At the G0W0 from r2SCAN (with r2SCAN's spin-orbit coupling added) level, tetragonal perovskite lead titanate shows a calculated direct bandgap E_g,dir (G0W0 with SOC) of 3.89 eV and a calculated minimum direct gap minus fundamental gap from G0W0 with spin-orbit coupling of 0.58 eV.
At the Boltzmann equation in r2SCAN+rVV10, with Mg's mass set to 65.4 level, ordered Mg0.5Cd0.5Sb [No. 14] (temperature: 300, mass of: Mg, mass: 65.4) shows a coherence fraction κ_C/(κ_P + κ_C) at 300 K from r2SCAN BTE calculations with one element's mass modified of 9.72 %, a 4-phonon to total scattering rate ratio τ_4ph⁻¹/τ_tot⁻¹ for heat-carrying modes with one element's mass rescaled (phonon BTE, r2SCAN, 300 K) of 10.6 %, a mean free path above which phonons carry half of the heat at 300 K (Boltzmann transport equation, r²SCAN, altered mass for one element) of 81.1 nm, a lattice thermal conductivity along the a axis at 300 K from the Boltzmann transport equation in r2SCAN with the atomic mass of one element changed of 1.60 W/(m·K), a κ_L along b at 300 K (r2SCAN, phonon BTE, modified mass for one element) of 1.41 W/(m·K) and a c-axis lattice thermal conductivity at 300 K from the Boltzmann transport equation in r2SCAN with the atomic mass of one element altered of 1.52 W/(m·K).
According to r2SCAN+U, the cesium nickel oxide Cs3NiO3 [No. 2] has a ρ of 4.95 g/cm^3.
At the r2SCAN, at 300 K with vibrations level, orthorhombic strontium zirconate [No. 62] shows an equilibrium volume at 300 K (r2SCAN + phonons) of 14.03 Å³/atom. Experimentally, it has a volume of 13.79 Å³/atom (diffraction).
At the DFT-HSE06 level, ordered Ga0.2Al0.8N [No. 44] shows a calculated E_g^dir of 4.39 eV and a calculated fundamental gap including spin–orbit effects of 4.36 eV.
According to Boltzmann equation in the hybrid HSE06, Ga2GeO5 [Imm2] (temperature: 300) has a HSE06-BTE ⟨κ_l⟩ at 300 K of 18.38 W/(m·K), a smallest principal value of the lattice thermal conductivity tensor at 300 K (HSE06) of 11.8 W/(m·K), a lattice thermal conductivity anisotropy ratio κ_max/κ_min at 300 K (BTE, HSE06) of 2.62, a HSE06-BTE average phonon linewidth normalized by frequency at 300 K of 1.51 % and a relative coherence contribution to the lattice thermal conductivity at 300 K (BTE, HSE06) of 1.64 %.
At the DFT-HSE06 level, MnTeO4 [No. 13] shows a net spin moment of 0.00 μB per atom.
At the r2SCAN+U level, the magnesium manganese vanadium fluoride MgMnVF6 [No. 102] shows a ρ of 3.71 g/cm^3 and an energy relative to competing phases of 5 meV/atom.
At the r2SCAN+rVV10 level, K2AsP [P212121] shows a shear elastic modulus of 12 GPa and a Young's modulus of 29 GPa.
At the DFT-HSE06 level, In2GaAlSiTe4 [No. 1] shows a calculated E_g^dir of 1.95 eV.
According to DFT-r2SCAN, ordered Ga1.5Al1.5O4 [No. 8] has a fraction of the positive contribution to thermal expansion canceled by modes with negative Grüneisen parameters at 300 K (r2SCAN) of 12 %.
According to r2SCAN+rVV10, CsAgCuVTe4 [No. 33] has a net spin moment of 0.00 μB per atom.